Calculated properties

titanite-type CaGe2O5 (space group C2/c), uniaxially strained by -1% along [010] by GGA-PBEsol => V/N 11 Å³ per atom [observed: unstrained CaGe2O5 (P1): volume 11.28 Å³/atom (diffraction)]
cuprite (cuprous oxide) by rSCAN => V/N 13 Å³ per atom [observed: volume 12.96 Å³/atom (diffraction)]
Cu2CdGeSeTe3 (space group Cm) by r²SCAN (remark: doubtful: the gap is so narrow that the bands may be crossed or inverted) => calculated lowest direct bandgap 0.139 eV
Sn3S (space group R-3c) by HSE => wavenumber of the lowest-lying optical phonon at the Brillouin zone centre (negative if imaginary) -131.4 cm⁻¹
Y4InZn (space group P4/mmm) by SevenNet-0 (machine-learned potential) => wavenumber of the lowest-lying optical phonon at the Brillouin zone centre (negative if imaginary) 37.41 cm⁻¹
MgZn2Se3 (space group Pmn2_1) by GGA-PBEsol => electron band mass 0.12 m₀
Mg2In (space group Pmmn) by r2SCAN+rVV10 (remark: doubtful: it includes the strain energy of another functional's geometry) => formation enthalpy -0.1 eV atom⁻¹
Sr2MgLi (space group P4mm) by GGA-PBEsol => wavenumber of the lowest-lying optical phonon at the Brillouin zone centre (negative if imaginary) 63.47 cm⁻¹, ρph(300 K) in the ab plane 17.11 micro-ohm cm, c-axis electron-phonon resistivity at 300 K 20.98 micro-ohm cm, electron-phonon coupling constant λ 0.169, average distance an electron travels between collisions at 300 K 14.85 nm
YAP (yttrium orthoaluminate), uniaxially strained by +2.4% along [100] by GGA-PBEsol => static relative permittivity 17 [observed: unstrained YAlO3 (Pnma): static permittivity 16 (300 K, at 10 GHz)]
GaAl2Bi3 (space group Pmn2_1) by r²SCAN (remark: metallic, and in good metals electrons carry most of the heat; the lattice part leaves out scattering by electrons, so may be too high) => wavenumber of the lowest-lying optical phonon at the Brillouin zone centre (negative if imaginary) 32.80 cm⁻¹, orientation-averaged phonon thermal conductivity at 300 K 17.10 W m⁻¹ K⁻¹, isotopically pure lattice thermal conductivity κ_pure at 300 K, averaged over x, y and z 17.14 W m⁻¹ K⁻¹
GaAl5Sb6 (space group C222) by HSE12 => calculated lowest direct bandgap 1.795 eV
TiCoGe (space group P6_3/mmc) by PET-OMat-S (machine-learned potential) => bulk modulus 158 GPa
AgHgPSe4 (space group Pc) by DFT-LDA => V/N 23 Å³ per atom
Sn2TiS2Se4 (space group P-3m1), +3% biaxial strain parallel to (0001), zero out-of-plane strain by HSE06+D3(BJ) => calculated lowest direct bandgap 0.859 eV, total energy per atom referenced to zero strain 19.29 meV per atom, half-trace of the in-plane stress tensor (compression negative) 4.412 GPa
half-Heusler lithium zinc arsenide (space group F-43m), at 6 GPa by PBEsol on HSE06 bands + SOC => isotropically averaged electron mobility μe at 300 K 315.4 cm²/(V s), μh (300 K, directional average) 305.9 cm²/(V s) [observed: LiZnAs (F-43m): hole mobility 30 cm²/(V s) (1e+17 carriers per cm³, 295 K, Hall mobility, Hall effect); LiZnAs (F-43m) at ambient pressure: electron mobility 4.8 cm²/(V s)]
gallium antimonide (space group R-3m) by BEEF-vdW => calculated Eg 0.0 eV [observed: GaSb (zinc blende, F-43m): band gap 0.81 eV (0 K, low-temperature photoluminescence)]
AlBN2 (space group Pmn21), at 12 GPa by GGA-PBEsol => calculated lowest direct bandgap 4.503 eV
ZnCd2Hg3Te6 (space group P3m1) by HISS => calculated Eg 0.9 eV
germanium telluride (space group R-3m) by HSE (remark: doubtful: it includes the strain energy of another functional's geometry) => energy relative to the R3m phase -7.80 meV per atom
Hf3Se2 (space group I4/mmm) by vdW-DF2 => bulk modulus 47 GPa
V3MoS5Se3 (space group P3m1), on the lattice of W3MoS5Se3 by r²SCAN => total magnetic moment per atom 0.2 μ_B/atom
MgZn3Se2Te2 (space group P3m1), at 2 GPa by HSE (remark: without LO-TO splitting) => maximum zone-center phonon frequency (no LO-TO splitting) 320 cm⁻¹
Si3C (space group C2/m) by GFN1-xTB (tight binding) => V/N 16 Å³ per atom
Ga2Se2Te (space group I41md), -0.5% uniaxial strain along [001] by GGA-PBEsol => wavenumber of the lowest-lying optical phonon at the Brillouin zone centre (negative if imaginary) 38.85 cm⁻¹, average high-frequency dielectric constant 7.380, static refractive index n(0) averaged over directions 2.717, Δn (ne − no) -0.119
CaMgBiI (space group R-3m) by r2SCAN+D3(BJ) => wavenumber of the lowest-lying optical phonon at the Brillouin zone centre (negative if imaginary) 34.04 cm⁻¹
Be2Cd2S3Te (space group R3m) by revTPSS => electron band mass 0.21 m₀
Al2In (space group C2/m) by r²SCAN => polycrystalline P-wave velocity 3.941 km/s, vt (polycrystal) 1.625 km/s, Debye temperature derived from elastic moduli 202.7 K
TaPtSe3Te (space group Cm), (100) biaxial strain, ε = -1.2% by DFT-LDA (remark: doubtful: the average over energy may be far from the value at the Fermi level itself, and can even change the other way) => DOS near EF (about ±0.2 eV) 0.564 states/eV per atom
Cs2As2TeSSe4 (space group P1) by r²SCAN (remark: doubtful) => electron band mass 0.68 m₀
Nb4Mo (space group I4/m), (001) biaxial strain, ε = +1% by PET-OMAD-S (machine-learned potential) => total energy per atom referenced to zero strain 2.663 meV per atom, half-trace of the in-plane stress tensor (compression negative) 2.498 GPa
La2YAlO6 (space group R-3) by HSE => calculated Eg 6.2 eV
CGeSi (space group C2/m) by GGA-PBEsol => formation enthalpy 0.4 eV atom⁻¹